hybrid DFT (HSE06) predicts that In₄LaY (space group F4̄3m, no. 216) has a lowest optical phonon at the zone centre (negative if imaginary) of 39.11 cm⁻¹. rigid-ion Morse (force field) gives hexagonal GeO₂ (+3% biaxial strain parallel to (0001)) (remark: doubtful) a volume of 17 Å³/atom. Experiment gives unstrained GeO2 (P3121) a volume of 13.54 Å³/atom (298 K, diffraction). LC-ωPBE gives Al4PAs3 (space group R3m) (at 2 GPa) a theoretical smallest direct gap of 7.913 eV. SevenNet-l3i5 (machine-learned potential) gives Cs2MgPbSeS3 (space group Cm) a formation energy of -0.9 eV/atom. DFT (LDA) predicts that MgNbCu4 (space group F-43m) has a density of states within about 0.2 eV of the Fermi level of 0.781 states/eV per atom. DFT (PBEsol) gives Au₂AgZn (space group P4/mmm, no. 123) (P = 4 GPa) a density of states within about 0.2 eV of the Fermi level of 0.267 states/eV per atom and a mean Fermi velocity of 11.90 10⁵ m/s. r²SCAN+SOC gives In₂GaAl₂Sb₅ (space group Imm2, no. 44) a formation energy of -0.2 eV/atom. DFT (LDA) predicts that BSe (space group R-3m) (+1% biaxial strain in the (0001) plane) has a volume of 16 Å³/atom. DFT (r2SCAN) gives Li₂NaInCl₆ (space group R3, no. 146) (-2.4% biaxial strain parallel to (101̄0)) an energy relative to the unstrained cell of 4.062 meV/atom and a mean in-plane stress, positive in tension of -1.253 GPa. hybrid DFT (HSE06) predicts that RbCdP (space group P6₃/mmc, no. 194) (with the lattice vectors of KCdP) has a theoretical smallest direct gap of 1.096 eV. MS2 predicts that BaPtBiO₆ (space group P312, no. 149) (-1% uniaxial deformation along [112̄0]) has a theoretical band gap of 0.0 eV. DFT (PBEsol) gives B2 NiMn (space group Pm-3m) (+1.5% uniaxial strain along [111]) a lowest optical phonon at the zone centre (negative if imaginary) of 244.4 cm⁻¹. vdW-DF-cx predicts that Rh₂CuSi (space group Fm3̄m, no. 225) (remark: doubtful: it includes the strain energy of another functional's geometry) has a formation energy of -0.6 eV/atom. PBEsol+SOC predicts that MnRh₂Al₃ (space group P4/mmm, no. 123) (-0.75% biaxial strain parallel to (001)) has a density of states within about 0.2 eV of the Fermi level of 0.335 states/eV per atom, a largest spin moment on one atom of 2.305 μB and a largest orbital moment on one atom, in size of 0.034 μB. rVV10 gives Ti₂ZrS₄Se₂ (space group P3m1, no. 156) (-1% biaxial strain parallel to (0001)) a density of states within about 0.2 eV of the Fermi level of 0.223 states/eV per atom, an energy relative to the unstrained cell of 1.849 meV/atom and a mean in-plane stress, positive in tension of -1.417 GPa. DFT (r2SCAN) gives In2Ga2N3As (space group P3m1) (remark: without LO-TO splitting) a highest zone-center phonon of 630 cm-1. DFT (r2SCAN) gives La2Bi2O4SeS (space group Pm) an electron effective mass of 0.97 m_e. DFT (PBEsol) predicts that TaNb₂Mo₂Rh (space group I4mm, no. 107) (remark: without LO-TO splitting) has a highest zone-center phonon of 258 cm-1. hybrid DFT (HSE06) gives Li₂BaS₂ (space group I4/mmm, no. 139) a theoretical band gap of 3.0 eV. DFT (PBEsol) predicts that Mn₂InGa₂ (space group Cmmm, no. 65) (remark: not the ground state) has a formation energy of 0.1 eV/atom. DFT (r2SCAN) gives MgSO4 (space group Cmcm) a volume of 11 Å³/atom. Measurements on MgSO4 (Cmcm) find a volume of 10.96 Å³/atom (4 K, diffraction). SG4 gives CdInPSe (space group R3m) a theoretical band gap of 0.5 eV. MACE-MPA-0 (machine-learned potential) predicts that MgGaAlO4 (space group R3m) has a volume of 10 Å³/atom. AM05 gives Zn5NiO6 (space group C2/m) (+3% shear strain between [100] and [010]) a magnetic moment of 0.2 μB/atom. LMBJ predicts that CsKScBiSe₄ (space group P2/m, no. 10) has an electron effective mass of 0.47 m_e. CAM-B3LYP predicts that Hf4TiS6Se4 (space group P3m1) (+1% uniaxial strain along [1-100]) has a theoretical band gap of 3.4 eV. hybrid DFT (HSE06) predicts that CuAl₂S₃Br (space group Cm, no. 8) has a theoretical band gap of 3.1 eV. hybrid DFT (HSE06) predicts that SrZnSi (space group P63/mmc) (on the lattice of BaZnSi) has a lowest optical phonon at the zone centre (negative if imaginary) of 67.34 cm⁻¹. DFT (LDA) gives Ir₄Ni (space group R3̄m, no. 166) (-1% biaxial strain parallel to (0001)) a density of states within about 0.2 eV of the Fermi level of 1.177 states/eV per atom. DFT (PBEsol) gives YZr₂Au (space group P4mm, no. 99) a lowest optical phonon at the zone centre (negative if imaginary) of 83.52 cm⁻¹, a resistivity from phonons at 300 K (in the basal plane) of 88.84 μΩ cm, a resistivity from phonons at 300 K (along c) of 125.9 μΩ cm, an electron-phonon coupling constant λ of 1.388 and an electrons' mean free path at 300 K of 1.972 nm. hybrid DFT (HSE06) gives TlCu2Bi (space group Pmmn) a volume of 21 Å³/atom. DFT (PBEsol) predicts that YLuO₃ (space group Pnma, no. 62) (remark: without LO-TO splitting) has a highest zone-center phonon of 648 cm-1.